First-principles data

Q: What does DFT (r2SCAN) give for rocksalt CaSe (space group Fm-3m, No. 225)?
A: The calculated bandgap is 2.52 eV.
As measured, it has a band gap of 3.85 eV (NaCl type, single crystal, 2 K, indirect, X conduction band to Gamma valence band).

Q: What does HSE06+D3 give for TlCsO<sub>2</sub> (space group R-3m, No. 166)?
A: The calculated bandgap is 2.34 eV.

Q: What does hybrid DFT (HSE06) give for CuAgTl<sub>2</sub>Te<sub>2</sub> (space group P4/nmm, No. 129)?
A: The calculated bandgap is 0.49 eV.

Task: estimate the DFT (r2SCAN) result for Co4NiPt (space group C2).
Answer: calculated bandgap 0.00 eV

Q: What does r2SCAN+rVV10 give for TaSeS (space group P3m1)?
A: The calculated bandgap is 0.00 eV.
Experiment gives TaSeS (phase not stated) a band gap of 0 eV (a metal, no gap).

Task: estimate the DFT (r2SCAN) result for BeBaSi<sub>2</sub>O<sub>6</sub> (space group P2<sub>1</sub>, No. 4).
Answer: calculated bandgap 6.15 eV

Task: estimate the r2SCAN+U+rVV10 result for TcMnBr<sub>6</sub> (space group R-3, No. 148).
Answer: calculated bandgap 1.11 eV

Q: What does DFT (r2SCAN) give for Sr2NiSbO6 (space group R-3)?
A: The calculated bandgap is 0.00 eV.

Task: estimate the r2SCAN0 result for gamma-BeNa<sub>2</sub>F<sub>4</sub> (space group Pnma, No. 62).
Answer: calculated bandgap 10.46 eV

Q: What does hybrid DFT (HSE06) give for In<sub>2</sub>HgSiTe<sub>4</sub> (space group I-42m, No. 121)?
A: The calculated bandgap is 0.39 eV.

Task: estimate the DFT (r2SCAN) result for Os<sub>2</sub>LaB<sub>2</sub> (space group I4/mmm, No. 139).
Answer: calculated bandgap 0.00 eV

Task: estimate the DFT (r2SCAN) result for Cr<sub>7</sub>Cs<sub>2</sub>O<sub>16</sub> (space group P-42m, No. 111).
Answer: calculated bandgap 0.54 eV

Task: estimate the HSEsol result for elpasolite LaNaCs<sub>2</sub>Br<sub>6</sub>.
Answer: calculated bandgap 5.48 eV

Q: What does hybrid DFT (HSE06) give for CdCaBrF<sub>3</sub> (space group R3m, No. 160)?
A: The calculated bandgap is 4.40 eV.

Task: estimate the an optimally tuned hybrid with spin-orbit coupling result for NaCu2InI6 (space group C2).
Answer: calculated bandgap 2.12 eV

Q: What does DD-r2SCANH with spin-orbit coupling give for PtCs<sub>2</sub>N<sub>2</sub> (space group Immm, No. 71)?
A: The calculated bandgap is 1.48 eV.

Task: estimate the DFT (PBE) result for VCrCuO<sub>7</sub> (space group Cc, No. 9).
Answer: calculated bandgap 0.74 eV

Task: estimate the DFT (PBE) result for Zr6GeSb2 (space group P-62m).
Answer: calculated bandgap 0.00 eV

Task: estimate the hybrid DFT (HSE06) result for AuNiRbS<sub>2</sub> (space group C2/m, No. 12).
Answer: calculated bandgap 2.59 eV

Task: estimate the HSEsol result for TiTlCsO<sub>3</sub> (space group P2<sub>1</sub>, No. 4).
Answer: calculated bandgap 4.08 eV

Q: What does DFT (PBE) give for TiMo2N3 (space group P-3m1)?
A: The calculated bandgap is 0.00 eV.

Q: What does hybrid DFT (HSE06) give for HgTe (space group C2/c, No. 15)?
A: The calculated bandgap is 1.30 eV.
In experiments on HgTe (phase not stated), the band gap is 0.0 eV (zero-gap material).

Q: What does HSEsol give for RbBeAuS2 (space group Fmmm)?
A: The calculated bandgap is 2.82 eV.

Task: estimate the hybrid DFT (HSE06) result for TiSnO3 (space group R3m).
Answer: calculated bandgap 2.60 eV
As measured, TiSnO3 (R-3) has a band gap of 1.82 eV (powder, diffuse reflectance).